r2SCAN+rVV10 predicts that 4H-niobium diselenide has a V/N of 22 Å^3/atom. Measurements on it find a volume of 22.24 Å³/atom (diffraction).
r2SCAN meta-GGA predicts that Co₆Mn₅Si [Immm] has a net magnetization of 1.8 μ_B/atom.
r2SCAN+U gives O₄ScTiV [P4₁] a heat of formation of -3.1 eV/atom.
HSE06 hybrid DFT gives NbO₈V₃ [Amm2] a calculated E_gap of 2.0 eV.
HSE06+D3 gives trigonal GST-225 a V/N of 29 Å^3/atom.
r2SCAN meta-GGA gives monoclinic yttrium oxyhydroxide a V/N of 11 Å^3/atom.
HSE06 hybrid DFT predicts that LiNb2O5 [C2/m] (remark: without LO-TO splitting) has a top zone-centre optical mode of 800 cm⁻¹.
HSE06 hybrid DFT gives RbSF5 [Pnma] a calculated smallest direct gap of 6.50 eV and a calculated band gap with SOC of 6.50 eV.
Meep, on r2SCAN with the gap of HSE06 gives Sr2Ti2As2OF2 [I4/mmm] a wire-grid PER at 365 nm of 19.8 dB and a wire-grid polarizer transmittance at 365 nm of 69 %.
r2SCAN meta-GGA gives Cu₂KSe₂ [I4/mmm] an incompressibility of 38 GPa.
r2SCAN+rVV10 predicts that InSbSn₂ [I-42d] (remark: without scattering by electrons; metallic, and in good metals electrons carry most of the heat; the lattice part leaves out scattering by electrons, so may be too high) has an aa component of the lattice thermal conductivity tensor at 300 K (BTE with r2SCAN force constants) of 8.43 W m⁻¹ K⁻¹, a lattice contribution to the thermal conductivity along b at 300 K (Boltzmann transport, r2SCAN meta-GGA) of 8.43 W m⁻¹ K⁻¹, a c-axis lattice thermal conductivity at 300 K from the Boltzmann transport equation with r2SCAN of 8.02 W m⁻¹ K⁻¹, a directionally averaged lattice thermal conductivity κ_l at 300 K for a monoisotopic composition (Peierls–Boltzmann equation, r2SCAN) of 8.40 W m⁻¹ K⁻¹ and a maximum directional lattice thermal conductivity at 300 K from the Boltzmann transport equation with r2SCAN of 8.43 W m⁻¹ K⁻¹.
HSE06 hybrid DFT gives BaBe₃O₄ [P-62c] an ε(0) of 8.
PBEsol, with the gap widened to HSE06's gives RbNa2NbO4 [I-42m] an electronic part of the relative permittivity after widening the bandgap to that of HSE06 of 2.6 and a static permittivity ε_s (HSE06-corrected band gap) of 6.5.
DD-r2SCANH with spin-orbit coupling predicts that Ge₂O₇Sr₃ [I4/mmm] has an offset of the lowest direct gap above the band gap computed with DD-r²SCANH of 0.53 eV.
r2SCAN+rVV10 gives Mg₂S₃Zn [Cc] a highest piezoelectric coupling k² for thickness-longitudinal vibration of 1.6 %, a piezoelectric charge coefficient d_33 along the direction of its maximum of 4.8 pC/N, a largest e_33 over all crystal orientations of 0.33 C/m2, a maximum effective transverse piezoelectric coefficient e31,f of 0.30 C/m2, a largest g_33 over all crystal orientations of 74.9 mV m/N and a maximum piezoelectric energy-harvesting FOM (e31,f)²/(ε_0ε_r) of 1.5 GPa.
r2SCAN meta-GGA predicts that Nb₇Rh [R-3m] has a calculated E_gap of 0.0 eV.
r2SCAN meta-GGA gives the (0001) surface of NaSc2S3 [P63/mmc] a WF of 1.6 eV.
r2SCAN meta-GGA gives Ag₃Ga₂Na(11-21) surface [P6/mmm] a surface energy σ of 0.7 J/m².
r2SCAN meta-GGA predicts that Ag₃In₂ [P-3m1] has a heat of formation of 0.0 eV/atom.
revTPSS predicts that B2 FeCo [Pm-3m] has a V/N of 11 Å^3/atom. In experiments on it, the volume is 11.66 Å³/atom (diffraction).
r2SCAN meta-GGA gives C₂FeN₇Sr₆ [P2₁2₁2] a maximum local magnetic moment of 2.45 Bohr magnetons, a μ_0M_s of 0.00 T and a lowest energy among non-FM spin configurations, referenced to FM of -49 meV per magnetic atom.
r2SCAN+U predicts that Br₆HfV [R3] has a V/N of 31 Å^3/atom.
HSE06 hybrid DFT gives BeCa₂N₂ [I4/mmm] a calculated E_gap of 2.0 eV.
crystal optics for second-harmonic generation (r2SCAN's bands, shifted to HSE06's gap) predicts that Se₄SnZn₂ [I-42m] (wavelength: 10600) has a SHG walk-off angle (best PM direction, 10600 nm fundamental) of 1.2 degrees, a birefringence value (Δn) at λ = 10600 nm of 0.055 and a min. phase-matched λ_2ω of 1041 nm.